At the DFT (PBE) level, Ti2NiSi6 (C222) (no spin) shows a volume of 14 Å³/atom.
According to DFT (r2SCAN), KTaSe3 (P21/c) has a volume of 29 Å³/atom.
At the r²SCAN+U+rVV10 level, MnF2 (I41/amd) shows a volume of 15 Å³/atom. Measurements on MnF2 (P42/mnm) find a volume of 13.10 Å³/atom (diffraction).
According to r²SCAN+U+rVV10, CsMoCl4 (Cmcm) has a volume of 31 Å³/atom.
According to DFT (r2SCAN), CrFeAl2 (Fm-3m) has a volume of 13 Å³/atom.
At the DFT (r2SCAN) level, Tm2In (P63/mmc) shows a volume of 27 Å³/atom. As measured, Tm2In (P63/mmc) has a volume of 26.58 Å³/atom (diffraction).
At the DFT (r2SCAN) level, Mn3CdN (Pm-3m) shows a volume of 13 Å³/atom.
According to DFT (r2SCAN), Cu2MnGeTe4 (I-4) has a volume of 28 Å³/atom.